First-principles data

monoclinic InSb2S4Cl in C2/m, monoclinic was studied in PBE0, where its volume per atom equals 26 Å3/atom. In the lab, it shows a volume of 24.32 Å³/atom (293 K, diffraction).
Sr(NO3)2 in Pa-3 was studied in revTPSS, where its formation enthalpy equals -1.1 eV per atom. In the lab, Sr(NO3)2 (Pa-3) shows a formation enthalpy of -982.36 kJ/mol (single crystal, 298.15 K).
Within PET-OMATPES (a learned potential that was trained on r2SCAN), at its own relaxed structure and not DFT's, FeB-type zirconium monosilicide is found to have a volume per atom of 18 Å3/atom. In the lab, ZrSi (Pnma) shows a volume of 17.41 Å³/atom (diffraction).
Tl4PbTe3 in I4/mcm was studied in HSE06+D3, where its volume per atom equals 31 Å3/atom. As measured, it has a volume of 31.96 Å³/atom (diffraction).